DFT results

Compound & Symmetry & Theory & Remark & Bulk modulus B$_{0}$ [GPa] & observed \\
\hline
Pt2AgZn & Pmmm & optB88-vdW & - & 159 & - \\
L12 ScGa$_{3}$ & Pm$\bar{3}$m, cubic & r²SCAN+rVV10 & - & 86 & - \\
Ga$_{2}$AlAsSb$_{2}$ & Imm2, orthorhombic & PET-MAD-S 1.6 (machine-learned potential) & - & 55 & - \\
platinum silicide (PtSi) & Pm$\bar{3}$m, cubic & GGA-PBEsol & - & 208 & - \\
sodium beryllium arsenide (NaBeAs) & F$\bar{4}$3m, cubic & AM05 & doubtful & 68 & - \\
TaNbMo2P4 & Pmm2 & PET-OMat-S (machine-learned potential) & - & 195 & - \\
rutile SnO2 & P42/mnm & MACE-MPA-0 (machine-learned potential) & - & 174 & bulk modulus 212.3 GPa (rutile) \\
thorium copper hydride (ThCu$_{2}$H$_{2}$) & P6/mmm, hexagonal & GGA-PBEsol & - & 128 & - \\
orthorhombic CaCl2 & Pnnm & GGA-PBEsol & - & 22 & - \\
magnesium mercury zinc telluride (MgHgZn$_{2}$Te$_{4}$) & Cm, monoclinic & PET-OMat-S (machine-learned potential) & - & 37 & - \\
gadolinium yttrium nickel antimonide (GdY$_{3}$Ni$_{4}$Sb$_{4}$) & P$\bar{4}$3m, cubic & MACE-MPA-0 (machine-learned potential) & - & 97 & - \\
mercury zinc indium oxide (HgZnIn$_{4}$O$_{8}$) & F$\bar{4}$3m, cubic & SevenNet-0 (machine-learned potential) & - & 126 & - \\
Li$_{2}$NbAsO$_{6}$ & R3, rhombohedral & MACE-MPA-0 (machine-learned potential) & - & 74 & - \\
silver aluminum telluride (AgAlTe$_{2}$) & P$\bar{3}$m1, trigonal & GGA-PBE & - & 53 & - \\
ordered ScCl$_{1.5}$Br$_{1.5}$ & R3, rhombohedral & PBE+D3(BJ) & - & 15 & - \\
Pt & - & RPBE & - & 232 & bulk modulus 278 GPa (compressibility) \\
ordered AlSe$_{0.5}$S$_{0.5}$ & Cm, monoclinic & PET-OMat-S+D3(BJ) (machine-learned potential) & - & 31 & - \\
indium telluride (InTe) & Pm$\bar{3}$m, cubic & DFT-LDA & - & 49 & bulk modulus 90.2 GPa (8-coordinate, high-pressure phase) \\
double perovskite Ba$_{2}$LuNbO$_{6}$ & - & MACE-MPA-0 (machine-learned potential) & - & 144 & - \\
rock-salt SnSe & Fm$\bar{3}$m, cubic & SCAN & - & 54 & SnSe (alpha-SnSe, GeS type, orthorhombic Pnma): bulk modulus 31.1 GPa (synchrotron powder XRD in DAC) \\
ordered Sn$_{0.25}$Ge$_{0.75}$Se & Pm, monoclinic & DFT-LDA & - & 39 & - \\
ZrSnSe4 & P2/m & PBE+D3(BJ) & - & 35 & - \\
indium gallium aluminum antimonide (In$_{2}$GaAlSb$_{4}$) & P$\bar{4}$m2, tetragonal & r²SCAN & - & 48 & - \\
lead zirconium hafnium oxide (Pb$_{2}$ZrHfO$_{6}$) & P4/mmm, tetragonal & SevenNet-0 (machine-learned potential) & - & 162 & - \\